- Cs3RbClI3 (R-3m, rhombohedral), +2% biaxial strain in the (10-10) plane, other dimensions held: PBEsol mean nearest-neighbour distance 3.795 angstrom, minimum distance from Cl to its nearest neighbors 3.795 angstrom, maximum first-shell Cl–neighbour separation r_max 3.921 angstrom
- BiFe2SbO6 (Cm, monoclinic): SCAN net magnetic moment μ 1.00 μB per atom
- CdSnAs2 (R-3m, rhombohedral): MACE-MPA-0 (machine-learned potential) average volume per atom 23.2 Å3/atom
- Ti3Pt3Ge2Si (C222_1, orthorhombic): PBE hole effective mass (harmonic mean over directions) 0.691 m0, total-energy difference E − E(ordered I-4m2) -1.085 meV atom⁻¹
- VPt3 (Pm-3m), -1.5% biaxial strain in the (111) plane: WC density of electronic states g(E) within roughly 0.2 eV on either side of the Fermi level 1.099 states/eV per atom, mean Fermi velocity ⟨v_F⟩ 2.607 10⁵ m/s, spin polarization near the Fermi level 72.38 %, largest on-site spin moment 1.404 μB; vs measured: unstrained VPt3 (phase not stated): ordered moment 1 μB (for V, 1.7 K, atomically ordered)
- W3PtS8 (P-6m2, hexagonal): PBE+D3(BJ) calculated density 7.870 g/cm3, mean nearest-neighbour distance 2.417 angstrom, cell length a 3.187 angstrom, c-axis lattice parameter 24.07 angstrom, average Pt-site bond length (6 nearest neighbors) 2.422 angstrom
- CdSnP2 (P3m1), +1.5% uniaxial strain along [11-20], other dimensions held: PBE+D3(BJ) density of electronic states g(E) within roughly 0.2 eV on either side of the Fermi level 0.139 states/eV per atom
- cubic perovskite BaMoO3 (Pm-3m, cubic), at 4 GPa: PBEsol cell length a 3.985 angstrom, calculated density 7.378 g/cm3, mean nearest-neighbour distance 2.158 angstrom, minimum distance from Ba to its nearest neighbors 2.818 angstrom, maximum first-shell Ba–neighbour separation r_max 2.818 angstrom, volumetric strain -1.923 %; vs measured: BaMoO3 (perovskite type, Pm-3m) at ambient pressure: a = 4.04 Å, density 7.079 g/cm³ (X-ray cell volume)
- WMoP2Br2 (P-6m2, hexagonal): rev-vdW-DF2 density of electronic states g(E) within roughly 0.2 eV on either side of the Fermi level 0.990 states/eV per atom
- SrPbRu2O6 (I-42m, tetragonal): RPBE (remark: doubtful: it includes the strain energy of another functional's geometry) formation energy -1.19 eV atom⁻¹
- CaZnF4 (Cmmm, orthorhombic): PBEsol average volume per atom 13.6 Å3/atom; vs measured: CaZnF4 (I41/a): volume 13.00 Å³/atom (diffraction)
- W2Mo2S7Se, two-dimensional structure, +0.5% biaxial strain in its plane: PBE (remark: doubtful) electron affinity χ 4.06 eV
- Cd2HgTe3 (I-4m2, tetragonal): WC wavenumber of the lowest-lying optical phonon at the Brillouin zone centre (negative if imaginary) 22.84 cm-1
- GeBi3SbSe7 (P3m1): rVV10 (remark: without LO-TO splitting) maximum zone-center phonon frequency (no LO-TO splitting) 184 cm-1
- SnGeO2 (P4/nmm), +2% uniaxial strain along [110]: rev-vdW-DF2 wavenumber of the lowest-lying optical phonon at the Brillouin zone centre (negative if imaginary) -73.95 cm-1
- Ta3NbC4 (Cmmm, orthorhombic): r2SCAN formation energy -0.72 eV atom⁻¹
- Cu2ScAlO4 (P-3m1, trigonal): LDA m_e* 0.61 m0
- B2 CoAl (Pm-3m): r2SCAN density of electronic states g(E) within roughly 0.2 eV on either side of the Fermi level 0.372 states/eV per atom, mean Fermi velocity ⟨v_F⟩ 3.383 10⁵ m/s
- In4BrSe2S (Cm): MACE-MPA-0 (machine-learned potential) formation energy -0.45 eV atom⁻¹
- wurtzite InN (P63mc), -1.5% uniaxial strain along [0001]: GFN1-xTB (tight binding) (remark: without LO-TO splitting) maximum zone-center phonon frequency (no LO-TO splitting) 434 cm-1; vs measured: InN (F-43m): highest zone-centre phonon 457 cm⁻¹ (film, Raman scattering)
- BaSrHf2O6 (Fm-3m, cubic), +1.5% biaxial strain in the (001) plane: PBEsol calculated density 7.780 g/cm3, mean nearest-neighbour distance 2.248 angstrom, minimum distance from Sr to its nearest neighbors 2.936 angstrom, maximum first-shell Sr–neighbour separation r_max 2.967 angstrom, strain perpendicular to the (001) plane -0.641 %
- Ta2O5 (Cmmm, orthorhombic), +0.5% biaxial strain in the (001) plane: mBJ (remark: doubtful) m_e* 0.54 m0
- Zr4Ti2NbN7 (R-3m), -0.5% biaxial strain in the (0001) plane: PBE average volume per atom 11.2 Å3/atom
- Ga2CO (R3m, rhombohedral): PBE density of electronic states g(E) within roughly 0.2 eV on either side of the Fermi level 0.129 states/eV per atom
- TaTiWC3 (Imm2, orthorhombic): PBE average volume per atom 10.6 Å3/atom
- MoReSe3Te (P3m1, trigonal), at 3 GPa: rev-vdW-DF2 density of electronic states g(E) within roughly 0.2 eV on either side of the Fermi level 0.574 states/eV per atom, spin polarization near the Fermi level 8.72 %, largest on-site spin moment 0.345 μB
- LuCuH2F2 (R3m, rhombohedral): PBE+D3(BJ) calculated density 5.913 g/cm3, mean nearest-neighbour distance 2.033 angstrom, cell length a 3.486 angstrom, c-axis lattice parameter 22.30 angstrom, average Cu-site bond length (3 nearest neighbors) 2.028 angstrom
- Ta3Co8Al (R3m, rhombohedral), at 15 GPa: PBE density of electronic states g(E) within roughly 0.4 eV on either side of the Fermi level 1.259 states/eV per atom, spin polarization near the Fermi level -12.59 %, largest on-site spin moment 0.313 μB
- ZrGe2SiO8 (Cmmm), +0.8% biaxial strain in the (001) plane: PET-MAD-S 1.6+D3(BJ) (machine-learned potential) average volume per atom 9.8 Å3/atom
- CoSi (Fm-3m): LDA (remark: doubtful: it includes the strain energy of another functional's geometry) energy per atom referenced to the P213 structure 768.3 meV atom⁻¹
- W2Mo2STe7, sheet, +1.5% biaxial strain in its plane: PBE+D3(BJ) density of electronic states g(E) within roughly 0.2 eV on either side of the Fermi level 0.300 states/eV per atom, strain energy per atom 4.874 meV atom⁻¹, mean in-plane stress (σ_xx + σ_yy)/2 (negative in compression) 2.986 N/m
- Rb2MnS2 (Ibam, orthorhombic): PBEsol (remark: not the ground state) net magnetic moment μ 1.00 μB per atom